According to LDA, MgFe2O3 (Immm) has a density of states within about 0.4 eV of the Fermi level of 0.461 states/eV per atom, a spin polarisation near the Fermi level of -70.66 % and a largest spin moment on one atom of 3.356 μB.

At the r²SCAN level, Y6InBiO2 (Fm-3m) (+1% uniaxial strain along [110]) shows a density of states within about 0.2 eV of the Fermi level of 0.892 states/eV per atom, an energy relative to the unstrained cell of 0.505 meV/atom and a uniaxial stress, positive in tension of 0.714 GPa.

At the PET-OMAD-S+D3(BJ) (machine-learned potential) level, ordered GaAs0.5Sb0.5 (P-4m2) shows a volume of 24.7 Å³/atom.

According to vdW-DF3-opt1, PbSiGe2 (C2/m) has a volume of 25.9 Å³/atom.

At the GGA-PBEsol level, HfAuGa (F-43m) (remark: doubtful) shows a static dielectric constant of 23.3.

At the LDA level, BaMg2S3 (P-3m1) shows a hole mass (harmonic mean over directions) of 0.429 m_e.

According to BEEF-vdW, cadmium metagermanate (CdGeO3) (R-3c) has a mean electron effective mass of 0.16 m_e.

At the r²SCAN level, Zr2CS MAX phase (P63/mmc) shows a resistivity from phonons at 300 K (in the basal plane) of 13.20 μΩ cm, a resistivity from phonons at 300 K (along c) of 27.31 μΩ cm, an electron-phonon coupling constant λ of 0.158 and an electrons' mean free path at 300 K of 19.71 nm. When it is measured, the resistivity is 176 μΩ cm (211 MAX phase, hexagonal, ceramic, 99.2% dense, 293.15 K, four-probe).

At the r²SCAN level, ordered HgSe0.25Te0.75 (P-4m2) (on the lattice of Cd4SeTe3) shows a computed band gap of 0.00 eV.

According to HSE06+D3(BJ), AlZn3GaSe6 (R3m) has a formation energy of -0.76 eV/atom.

According to PET-OMat-S (machine-learned potential), Mg3Hg2Se3Te2 (Cm) has a shear modulus (Hill average) of 14.39 GPa, a Young's modulus (Hill average) of 38.41 GPa, a Poisson's ratio (Hill average) of 0.335, a longitudinal speed of sound in a polycrystal of 3.346 km/s, a transverse speed of sound in a polycrystal of 1.666 km/s and an elastic Debye temperature of 177.3 K.

At the PET-OMAD-S+D3(BJ) (machine-learned potential) level, Cu2CdSnSe3Te (Cm) shows a lowest optical phonon at the zone centre (negative if imaginary) of 38.53 cm⁻¹.

At the DSH level, magnesium selenide (MgSe) (Cm) shows a computed band gap of 4.51 eV. In experiments on MgSe (zinc blende, F-43m), the band gap is 4.05 eV (300 K).

At the GGA-PBEsol level, RbCdAsBr3Cl3 (P1) shows a mean electron effective mass of 1.25 m_e.

According to SOGGA, CaC2-type yttrium dicarbide (+2% biaxial strain in the (001) plane) (remark: without LO-TO splitting) has a highest zone-center phonon frequency of 1644 cm-1.

According to HSE, Ba2CoSn (R3m) has a computed band gap of 0.00 eV.

According to GGA-PBEsol, calcium dioxide (CaO2) (I4_1/amd) has an energy relative to the Immm structure of 732.8 meV/atom.

According to PET-MAD-S 1.6 (machine-learned potential), TaRh2Al (P4/mmm) has a lowest optical phonon at the zone centre (negative if imaginary) of 109.8 cm⁻¹.

At the PBEsol on HSE06 bands + spin-orbit coupling level, ordered Mg0.25Zn0.75S (P-43m) (-1.5% biaxial strain in the (001) plane) shows an electron mobility at 300 K (mean over directions) of 374.3 cm²/(V s), an electron mobility at 300 K (in the strained plane, on average) of 372.4 cm²/(V s), an electron mobility at 300 K (normal to the strained plane) of 378.2 cm²/(V s), a hole mobility at 300 K (mean over directions) of 37.79 cm²/(V s), a hole mobility at 300 K (in the strained plane, on average) of 39.49 cm²/(V s) and a hole mobility at 300 K (normal to the strained plane) of 34.40 cm²/(V s).

According to GGA-PBEsol, MgAs2 (I4_122) has a bulk modulus of 41 GPa.

According to r²SCAN, nickel monoxide (NiO) (R-3m) (-3% uniaxial strain along [1-100]) has a volume of 8.9 Å³/atom. When unstrained NiO (Fm-3m) is measured, the volume is 9.11 Å³/atom (diffraction).

At the HSE level, ordered Au2ZrSe1.5S1.5 (Cm) shows a volume of 26.0 Å³/atom.

According to r²SCAN, MgCuO2 (Cmme) has a volume of 9.4 Å³/atom.

At the r2SCAN+SOC level, LaZr3 (P4/mmm) shows a formation energy of 0.12 eV/atom.

At the HISS+SOC level, Y2HfP3 (I4/mmm) shows a computed band gap of 0.00 eV.

At the optPBE-vdW level, Sc2BiTe (C2/m) shows a volume of 26.8 Å³/atom.

According to AM05, ordered Mg0.2Cd0.8Se0.4Te0.6 (R3m) has a volume of 32.0 Å³/atom.

According to r²SCAN, Ag4Pt2GaSi (P-6m2) (on the lattice of Mg4Pt2GaSi) has a phonon-limited resistivity at 300 K of 29.7 μΩ cm.

At the HSE level, YSc2C2 (P-3m1) shows a computed band gap of 0.00 eV.

According to GGA-PBEsol, NbCd2 (P6/mmm) (remark: without LO-TO splitting) has a highest zone-center phonon frequency of 191 cm-1.

According to MACE-MPA-0+D3(BJ) (machine-learned potential), ordered MgAl1.5Ga0.5O4 (R-3m) has a bulk modulus of 189 GPa.

According to GGA-PBEsol, RbLiCl2 (P4/nmm) has a computed band gap of 4.82 eV.